SnGe5C2 (space group Cmm2), at 8 GPa by HSE06 (remark: doubtful: the cell's symmetry or starting geometry may have kept it from a lower structure) → atomic volume 16.6 A^3/atom
Cu2HgSiSeS2Te (space group Cm), -0.5% uniaxial strain along [100] by HSE06 → lowest zone-center optical phonon frequency (negative if imaginary) 21.69 cm-1
Ba2GaTaO6 (space group #225) by HSE06 (remark: doubtful) → direction-averaged hole mass mh (harmonic mean) 1.277 mₑ
TiMoPtNi (space group #47), cell parameters taken from VMoPtNi by LDA → magnetic moment 0.00 Bohr magnetons per atom
ZrHf3C4 (space group Cmmm) by BLYP → D(E) averaged from about 0.2 eV below to about 0.2 eV above EF 0.139 states/eV per atom
Pb2CrO4 (space group I4/mmm), on the lattice of Ba2CrO4 by MVS → magnetic moment 0.29 Bohr magnetons per atom
ZrTi2SnS8 (space group P2/m) by r²SCAN (remark: doubtful: it includes the strain energy of another functional's geometry) → E_form -1.28 eV per atom
Y2ZrIr3 (space group #164) by HSE06 → D(E) averaged from about 0.2 eV below to about 0.2 eV above EF 0.515 states/eV per atom
CdHg3Zn2Se6 (space group #1) by Stillinger-Weber (force field) → speed of sound (shear waves, polycrystal) 1.819 km s⁻¹, elastic-constant Debye temperature TD 204.3 K
GaAl7N8 (space group Cmmm), +2% biaxial strain in the (001) plane, other dimensions held by r²SCAN → ΔE vs. the undeformed cell 14.32 meV/atom, mean in-plane stress σ∥ (positive = tensile) 13.42 GPa
Sn3S2Se4 (space group #156) by rVV10 → direction-averaged hole mass mh (harmonic mean) 0.630 mₑ, Hill shear modulus 17.83 GPa, polycrystalline Young's modulus (Hill) 45.77 GPa, single-crystal elastic constant C11 98.09 GPa, single-crystal elastic constant C12 29.89 GPa
TaSe2 (space group R-3m), +2% biaxial strain in the (0001) plane by rVV10 → atomic volume 23.9 A^3/atom; vs experimental value: unstrained TaSe2 (P63/mmc): volume 21.75 Å³/atom (diffraction)
TiAg2In (space group #225) by GGA-PBEsol → bulk modulus B0 120 GPa
Li3PTeSe3 (space group #8), biaxial ε∥ = +0.75%, (100) plane by r²SCAN → lowest zone-center optical phonon frequency (negative if imaginary) 47.40 cm-1, relative permittivity εr (electronic contribution, averaged over directions) 5.138, mean long-wavelength refractive index 2.267
Sr2Ag6AlGa3 (space group #187) by PET-OMat-S (machine-learned potential) (remark: without LO-TO splitting) → highest-frequency Γ mode without LO–TO splitting 268 cm-1
CaSnS2 (space group #123), cell parameters taken from CaSnSe2 by GGA-PBEsol → lowest zone-center optical phonon frequency (negative if imaginary) -90.56 cm-1
In3SbTe2 (IST) (space group #71), under 2 GPa by rev-vdW-DF2 → D(E) averaged from about 0.2 eV below to about 0.2 eV above EF 0.296 states/eV per atom
delafossite silver indium oxide by optB86b-vdW → calculated minimum direct band gap 0.991 eV; vs experimental value: smallest direct gap 3.0 eV (3-layer polytype, powder, diffuse reflectance)
Hf2PbSiO8 (space group #35) by r²SCAN → direction-averaged hole mass mh (harmonic mean) 2.124 mₑ
WCu2Ni (space group Pmmm) by HSE06 → calculated band-gap energy 0.00 eV
CsClF2 (space group #166) by r²SCAN → calculated minimum direct band gap 4.271 eV
La2TiTe (space group #166) by GGA-PBEsol (remark: not the ground state) → volumetric mass density 6.115 g/cc, mean nearest-neighbour (NN) spacing 3.193 angstrom, lattice parameter a 4.017 angstrom, c 26.43 angstrom, mean bond length between the Ti site and its 6 nearest neighbours 3.209 angstrom
Ag2InGaO4 (space group #187) by GGA-PBEsol (remark: without LO-TO splitting) → highest-frequency Γ mode without LO–TO splitting 658 cm-1
Fr2Li3Br5 (space group #12) by GGA-PBEsol → me* 0.32 mₑ
Sc3InN4 (space group #47), ε_biax = +2.4% in the (010) plane, all other strains zero by r²SCAN → ΔE vs. the undeformed cell 18.25 meV/atom, mean in-plane stress σ∥ (positive = tensile) 10.09 GPa
GaAl2N2As (space group #119) by PET-OMat-S (machine-learned potential) → lowest zone-center optical phonon frequency (negative if imaginary) 127.2 cm-1
BaSrLa4Mg2O10 (space group I422) by r²SCAN (remark: without LO-TO splitting) → highest-frequency Γ mode without LO–TO splitting 636 cm-1
InGa5ScSb7 (space group #160) by HSE06 → atomic volume 30.8 A^3/atom
TiLi2 (space group #191) by MACE-MPA-0 (machine-learned potential) (remark: without LO-TO splitting) → highest-frequency Γ mode without LO–TO splitting 334 cm-1
CrB-type scandium monosilicide (space group #63) by HSE06 → calculated band-gap energy 0.00 eV; vs experimental value: band gap 0 eV (metallic, no gap)
BaSr2As2 (space group #164) by GGA-PBEsol (remark: doubtful: two programs disagree under PBEsol) → atomic volume 35.3 A^3/atom
Zn2NiCu (space group #123) by r²SCAN → calculated band-gap energy 0.00 eV